DFT results

Y3GaAs4 (space group P3m1), at 8 GPa
functional: HSE06@PBE
remark: doubtful: the step to a band edge, which was taken from another method's bands, may not hold here
calculated lowest direct bandgap: 0.677 eV

cubic SrF2 (space group Fm-3m), -1.6% biaxial strain in the (110) plane
functional: PBEsol
D$_{calc}$: 4.429 g cm⁻³
avg. NN distance r$_{NN}$: 2.467 Å
minimum distance from F to its nearest neighbors: 2.467 Å
longest F bond length in the first coordination shell: 2.498 Å
out-of-plane strain ε$_{⊥}$ for the (110) orientation: 1.402 %
experiment: unstrained SrF2 (Fm-3m): density 4.24 g/cm³ (theoretical full density)

monoclinic Mg$_{5}$CdO$_{6}$ (space group #10)
functional: RPBE
electron band mass: 0.31 m0

orthorhombic ordered Si$_{0.25}$Ge$_{0.75}$O$_{2}$ (space group #71)
functional: SevenNet-l3i5 (machine-learned potential)
volume: 9.3 Å³/atom

wurtzite CdS (space group P63mc)
functional: PBE
volume: 26.2 Å³/atom
experiment: volume 25.12 Å³/atom (diffraction)

fcc nickel
functional: PBE
lattice parameter a: 3.516 Å
D$_{calc}$: 8.965 g cm⁻³
avg. NN distance r$_{NN}$: 2.487 Å
experiment: a = 3.524 Å (fcc), density 8.8 g/cm³ (fcc, 298 K)

tetragonal RhCoAl$_{2}$ (space group #123), +0.75% uniaxial deformation along [100]
functional: RPBE
volume: 12.9 Å³/atom

Li2NbBiO6 (space group R-3), -3% biaxial strain in the (11-20) plane
functional: PET-MAD-S 1.6 (machine-learned potential)
remark: without LO-TO splitting
top zone-centre optical mode: 826 cm-1

Cu2O (space group Pn-3m)
functional: r²SCAN
Voigt-Reuss-Hill Poisson ratio ν$_{VRH}$: 0.472
isotropic aggregate V$_{P}$: 4.697 km s⁻¹
v$_{t}$ (polycrystal): 1.087 km s⁻¹
Debye temperature Θ$_{D}$ from the average sound velocity: 158.3 K
experiment: Poisson's ratio 0.454 (single crystal, ultrasonic), longitudinal speed of sound 4.5 km/s (single crystal), Debye temperature 181 K (from elastic constants)

orthorhombic lutetium niobate (LuNbO$_{4}$) (space group #65), under an applied pressure of 1.5 GPa
functional: PBE
electron band mass: 0.84 m0

orthorhombic NbW$_{3}$S$_{8}$ (space group #25), biaxial ε$_{∥}$ = +1%, (010) plane
functional: PBE+D3(BJ)
remark: doubtful
DOS near E$_{F}$ (about ±0.4 eV): 0.227 states/eV per atom

rhombohedral ordered W$_{0.8}$Mo$_{0.2}$ (space group #166), biaxial ε$_{∥}$ = -1%, (0001) plane
functional: PBEsol
volume: 15.4 Å³/atom

orthorhombic Ge$_{5}$Si (space group #44), biaxial ε$_{∥}$ = -0.75%, (001) plane
functional: GFN1-xTB (tight binding)
lowest optical-branch frequency at the BZ center (negative for an imaginary mode): 64.47 cm-1

orthorhombic ordered Si$_{2.5}$Ge$_{0.5}$C$_{2}$ (space group #44)
functional: LDA
calculated band gap E$_{g}$: 0.00 eV

rocksalt lead sulfide, biaxial ε$_{∥}$ = +1%, (001) plane
functional: LDA
energy difference ΔE with respect to the unstrained lattice: 2.642 meV atom⁻¹
⟨σ$_{∥}$⟩ (tension positive): 1.668 GPa

tetragonal In$_{4}$SbBi$_{3}$ (space group #107)
functional: PBE
lattice parameter a: 7.019 Å
cell parameter along the c axis: 9.979 Å
D$_{calc}$: 8.161 g cm⁻³
avg. NN distance r$_{NN}$: 3.106 Å

orthorhombic IrNiGeSi (space group #31)
functional: LDA
DOS near E$_{F}$ (about ±0.2 eV): 0.182 states/eV per atom

tetragonal ordered In$_{0.5}$Ga$_{0.5}$As (space group #115), constrained to the InGaSb$_{2}$ lattice
functional: PBE
remark: without LO-TO splitting
top zone-centre optical mode: 173 cm-1

trigonal TaNb$_{2}$N$_{3}$ (space group #164)
functional: SevenNet-0 (machine-learned potential)
heat of formation: -0.92 eV atom⁻¹

tetragonal TlPbI$_{2}$Br (space group #123), under an applied pressure of 1.5 GPa
functional: BLYP
volume: 47.9 Å³/atom

Sb (space group Im-3m)
functional: SCAN
volume: 26.3 Å³/atom
experiment: Sb (R-3m): volume 29.99 Å³/atom (78 K, diffraction)

cubic SrVO$_{3}$ (space group #221), spin-polarized, FM
functional: r²SCAN
DOS near E$_{F}$ (about ±0.4 eV): 0.306 states/eV per atom
DOS spin polarization near E$_{F}$: 88.82 %

tetragonal MnFe$_{3}$PdNi$_{3}$ (space group #99)
functional: PET-OMat-S (machine-learned potential)
volume: 12.1 Å³/atom

tetragonal Tl$_{6}$VO$_{5}$ (space group #107)
functional: PBE+U
magnetization M: 0.00 μB/atom